DFT results

With r²SCAN, we obtain for intermetallic TiNb4Mo5 (P4/mmm) a volume per atom of 16.5 Å3/atom.
With r2SCAN+rVV10, we obtain for the potassium cerium neptunium selenide K3CeNp2Se6 (C2/m) a volume per atom of 30.6 Å3/atom.
With r2SCAN+rVV10, we obtain for the lead cadmium tin bromide PbCdSn2Br8 (P2/m) a volume per atom of 33.3 Å3/atom.
With r²SCAN, we obtain for Cs2Na2B10O17 (C2/c) a volume per atom of 12.3 Å3/atom. Experimentally, Cs2Na2B10O17 (C2/c) has a volume of 12.22 Å³/atom (diffraction).
Calculations on Eu5(BO3)3F (Pnma) with r²SCAN yield a volume per atom of 13.7 Å3/atom.
With r2SCAN+rVV10, we obtain for the cesium calcium indium bromide Cs3CaIn2Br9 (P-3m1) a volume per atom of 36.1 Å3/atom.
Calculations on La2Pd6As (C2/m) with r²SCAN yield a volume per atom of 19.1 Å3/atom.
With r²SCAN, we obtain for intermetallic Ca4RhPd (C2/c) a volume per atom of 27.5 Å3/atom.
Calculations on intermetallic Sc2HfNi9 (P63/mmc) with r²SCAN yield a volume per atom of 12.8 Å3/atom.
With r2SCAN+rVV10, we obtain for C17H20ClN (P21) a volume per atom of 9.4 Å3/atom.
Calculations on the thallium copper gallium bromide TlCuGa2Br8 (P-3) with r2SCAN+rVV10 yield a volume per atom of 28.6 Å3/atom.
With r2SCAN+rVV10, we obtain for the rubidium lead iridium bromide RbPbIrBr6 (P-31c) a volume per atom of 35.0 Å3/atom.
With r2SCAN+rVV10, we obtain for Pd(SO4)2·2H2O (P21/c) a volume per atom of 9.8 Å3/atom.
Calculations on intermetallic CsRbNaBi (P63mc) with r2SCAN+rVV10 yield a volume per atom of 44.7 Å3/atom.
With r2SCAN+rVV10, we obtain for C12H12N2O5SZn (P-1) a volume per atom of 9.6 Å3/atom.
With r2SCAN+rVV10, we obtain for intermetallic Sr4PdAu (C2/c) a volume per atom of 39.5 Å3/atom.